* MgAl₂O₄ (magnesium aluminate) in R3m, ε_biax = -1.5% in the (0001) plane, all other strains zero: PBE total (electronic + ionic) dielectric constant 8.4; vs expt.: unstrained MgAl2O4 (spinel, Fd-3m): static permittivity 8.5
* AlSb (aluminum antimonide) in Pmmn, ε_biax = +1.6% in the (100) plane, all other strains zero: PBEsol mean density of states in a window of roughly ±0.2 eV centred on EF 0.500 states/eV per atom, average vF 7.290 10⁵ m/s, strain energy per atom 5.391 meV per atom, average in-plane stress (σxx + σyy)/2 (tensile > 0) 2.084 GPa
* C54 titanium disilicide: r2SCAN unit cell dimension a 4.779 Å, cell length b 8.223 Å, lattice constant c 8.535 Å, density 4.121 g cm⁻³, mean NN distance 2.530 Å; vs expt.: a = 4.8, b = 8.27, c = 8.55 Å (quoted from Rosenkranz and Frommeyer, on the paper's own axes), density 4.04 g/cm³ (C54)
* NaMgBO3 in C2/c: r²SCAN+rVV10 formation enthalpy -2.70 eV/atom